formula	space group	system	measured	theory	remark	result
Ca₄Ni₄Al	C2/m, #12	-	-	r2SCAN meta-GGA	-	shortest distance from Ni to its first shell of neighbours 2.306 Å; longest distance from Ni to its first shell of neighbours 2.614 Å
KAgO₂	Pmmm, #47	-	-	MACE-MPA-0 (machine-learned potential)	-	formation energy -0.79 eV/atom
VNbCN	C2/m, #12	-	-	PET-MAD-S 1.6 (machine-learned potential)	-	volume 10.1 Å³/atom
YSeS	Cm	-	-	B1WC	-	calculated smallest direct gap 2.834 eV
Hg₃ZnSe₃Te	Pmm2, #25	-	-	WC	doubtful: it includes the strain energy of another functional's geometry	formation energy -0.28 eV/atom
TiPt₂Al₅	I4/mmm, #139	-	-	MN12-L	-	density of states within about 0.2 eV of the Fermi level 0.274 states/eV per atom
URhAl	P6̄2m, #189	-	saturation moment per atom 0.35 μB (single crystal, 2 K, SQUID magnetometry)	PBEsol+SOC	-	magnetic moment 0.47 μB/atom
CoInSn	F4̄3m, #216	-	-	PET-OMat-S (machine-learned potential)	-	formation energy -0.01 eV/atom
Mn₂Fe₄SiGe	P4/mmm, #123	-	-	DFT (PBEsol)	without LO-TO splitting	highest zone-center phonon 367 cm-1
V2PdSi2	P4/mbm	-	-	SevenNet-l3i5 (machine-learned potential)	without LO-TO splitting	highest zone-center phonon 450 cm-1
C₂N₂Se	Pbca, #61	keeping the C₂N₂S lattice	-	r²SCAN+D3(BJ)	doubtful: the result may have an error that comes from the set-up or the analysis	electron effective mass 1.39 m_e
Cr₂ZrTi₂CP₄	Imm2, #44	-	-	r2SCAN meta-GGA	-	formation energy -0.70 eV/atom
Ti5Ta	P-62m	-	-	HSE06 hybrid DFT	-	density of states within about 0.2 eV of the Fermi level 0.954 states/eV per atom
RbCoO₆Br	P312, #149	-	-	MACE-MPA-0 (machine-learned potential)	-	volume 14.7 Å³/atom
CoPtCu5	R3m	-	-	EAM (force field)	-	lowest optical phonon at the zone centre (negative if imaginary) 36.86 cm⁻¹
Cs₂CrClBr₅	I4mm, #107	↑↓↑↓ spin stacking of (110) planes	-	DFT (PBEsol)	-	density of states within about 0.4 eV of the Fermi level 0.986 states/eV per atom; largest spin moment on one atom 2.183 μB; energy relative to the ferromagnetic start 27.69 meV per Cr atom